DFT results

MACE-MPA-0+D3(BJ) (machine-learned potential) run on tetragonal CuLaOS [P4/nmm] finished: cell volume per atom = 16.3 Å3/atom [experimental value: volume 17.00 Å³/atom (diffraction)]
LDA run on monoclinic SnSSe [Cm], 2D sheet, 2L finished: me* = 0.32 m_e